Computed values

Calculations on Sc4PSe3 in Pm-3m (biaxially strained by -1% in the (111) plane) with PBEsol yield a volume of 19.0 Å³ per atom.
With PBEsol, we obtain for the Zn-Zr-Bi compound ZnZrBi in P4/nmm a volume of 22.0 Å³ per atom.
With HSE06, we obtain for Cs2TiSe3 in Cmcm (-2% biaxial strain in the (010) plane) a volume of 34.7 Å³ per atom.
Calculations on ordered Mg0.25Hg0.75S in C2/m with LDA yield a volume of 20.1 Å³ per atom.
Calculations on the Au-Ag compound AuAg2 in C2/m (biaxially strained by -0.75% in the (001) plane) with PBEsol yield a volume of 16.7 Å³ per atom.
Calculations on SrMgPtGe2 (strontium magnesium platinum germanide) in I-4m2 with BEEF-vdW yield a volume of 21.3 Å³ per atom.
With r²SCAN, we obtain for InGaAl2N4 (indium gallium aluminum nitride) in R3m a volume of 11.9 Å³ per atom.
Calculations on ordered Rb1.5K0.5Te in P-4m2 with PBEsol yield a volume of 48.6 Å³ per atom.
With MS0, we obtain for RbScO2 in P63/mmc (+2% uniaxial strain along [1-100]) a volume of 15.1 Å³ per atom. In experiments on unstrained RbScO2 (P63/mmc), the volume is 14.63 Å³/atom (diffraction).
With r²SCAN, we obtain for CdIn2GeSbAs3 in Cm (-0.75% uniaxial strain along [010]) a volume of 28.3 Å³ per atom.
With HSE06, we obtain for MgBaC2N4 in P2/m a volume of 15.0 Å³ per atom.
With r2SCAN+rVV10, we obtain for gallium germanium telluride (GaGeTe) in C2/m (uniaxially strained by +1.5% along [100]) a volume of 27.9 Å³ per atom.